We ran PBEsol on BaSrZrTiO6 in Pmm2 (2 + 2 superlattice) and found that its V/N is 13.4 Å³/atom.
We ran LDA on a 2D sheet of MoS2 and found that its theoretical energy band gap is 1.78 eV.
When a 2D sheet of GeSb2Se4 is calculated with rev-vdW-DF2, the lattice parameter a is 3.988 Å, the avg. NN distance rNN is 2.785 Å and the distance between the outermost atomic planes is 10.53 Å.
We ran LDA on a 2D sheet of MoTe2 (two layers, turned 180°, Te over Te) and found that its theoretical energy band gap is 1.08 eV.
We ran r²SCAN+D3(BJ) on orthorhombic SiS2 in Ibam and found that its formation energy is -0.83 eV per atom. In the lab, it shows a formation enthalpy of -250.6 kJ/mol (298 K).
When Ti2SSe2Te in Pm is calculated with r²SCAN+D3(BJ), the V/N is 23.0 Å³/atom.
When a 2D sheet of SnTe2 (two layers, turned 180°, Te over Sn) is calculated with PBE+D3(BJ), the bilayer binding energy is 0.482 J/m2.
We ran PBE on Hf2SnSiO8 in Pc (2 + 2 superlattice) and found that its V/N is 11.5 Å³/atom.
When InGaAl2O6 in Pm (2 + 2 superlattice) is calculated with PBE0@PBE, the theoretical energy band gap is 4.98 eV.
When VGeO4 in Cmmm (1 + 1 superlattice) is calculated with PBE (remark: doubtful), the density of states within about 0.4 eV of the Fermi energy is 0.381 states/eV per atom and the spin polarization P close to the Fermi level is 87.01 %.
When a 2D sheet of SbNbC2 (two layers, turned 180°, Sb over Sb) is calculated with HSE03, the theoretical minimum direct band gap is 1.544 eV.
We ran LDA on NaLiTaNbO6 in R3 (1 + 1 superlattice) and found that its formation energy is -2.96 eV per atom.
When a 2D sheet of Bi2S3 (two layers, turned 180°, S over Bi) is calculated with SCAN, the E_vac − E_CBM is 5.29 eV.
We ran PET-MAD-S 1.6 (machine-learned potential) on BaZnNF in P4/nmm and found that its V/N is 16.1 Å³/atom.
When BaSrTi2O6 in P4mm (2 + 2 superlattice) is calculated with r2SCAN, the theoretical energy band gap is 2.31 eV. When Ba0.5Sr0.5TiO3 (alloy, Pm-3m) is measured, the optical gap is 3.96 eV (film).
When ZnCdHg2S4 in Pm (1 + 1 superlattice) is calculated with GLLB-SC, the me* is 0.11 mₑ.
We ran HSE03 on CdHgAs4 in P222_1 (2 + 2 superlattice) and found that its theoretical energy band gap is 0.00 eV.
We ran MACE-MPA-0 (machine-learned potential) on PdPtGeSi in Pm (1 + 1 superlattice) and found that its polycrystalline shear modulus in the Voigt-Reuss-Hill approximation is 50.28 GPa, its modulus of elasticity (Hill average) is 135.2 GPa and its maximum phonon frequency at Γ (simulation cell) is 332.0 cm⁻¹.
When AlInN2 in Cm is calculated with r2SCAN, the mh* (harmonic average over directions) is 0.439 mₑ.
When KLaHfSnO6 in P4/mmm (2 + 2 superlattice) is calculated with PBEsol (remark: doubtful), the mh* (harmonic average over directions) is 1.742 mₑ.
We ran MACE-MPA-0 (machine-learned potential) on AlGaNP in Pm (3 + 3 superlattice) and found that its V/N is 15.6 Å³/atom.
When a 2D sheet of In2Te3 (two layers, parallel, Te over Te) is calculated with LDA (VWN), the density of states within about 0.2 eV of the Fermi energy is 0.455 states/eV per atom.
When GaNiZn2Sb2 in P-4m2 (2 + 2 superlattice) is calculated with PBEsol, the formation energy is -0.03 eV per atom.
When IrPt2Cu3 in P3m1 is calculated with r2SCAN, the net spin moment is 0.18 μ_B/atom.
When a 2D sheet of SbBiSeTe2 (two layers, turned 180°, Te over Te) is calculated with PBE+D3(BJ) (remark: doubtful), the ionization potential is 4.91 eV.
We ran PBEsol on TiGeO4 in I-4m2 (1 + 1 superlattice) and found that its total (electronic + ionic) dielectric constant is 16.9.
When SbAlNAs in P3m1 is calculated with PBEsol, the theoretical energy band gap is 0.00 eV.
We ran MACE-MPA-0 (machine-learned potential) on Al3Ga3P4As2 in Cm (2 + 2 superlattice) and found that its V/N is 21.7 Å³/atom.
When ZrVSiGe in Pmm2 is calculated with LDA, the theoretical energy band gap is 0.00 eV.
We ran r2SCAN on TaNbTiCN2 in P1 (2 + 2 superlattice) and found that its average bond length from Nb to its 3 closest atoms is 2.116 Å.
We ran GW (G0W0@PBE) on Sn4SSe3 in Pm and found that its theoretical energy band gap is 0.89 eV. Measurements on Sn4SSe3 (alloy, Pnma) find a band gap of 0.94 eV (300 K).
When Zr2Sn2S4SeTe3 in Pm (2 + 2 superlattice) is calculated with PBEsol, the ρ_calc is 5.236 g/cm³, the avg. NN distance rNN is 2.648 Å, the lattice parameter a is 7.308 Å, the b is 8.083 Å, the length of lattice vector c is 10.84 Å and the conventional-cell β is 90.51 °.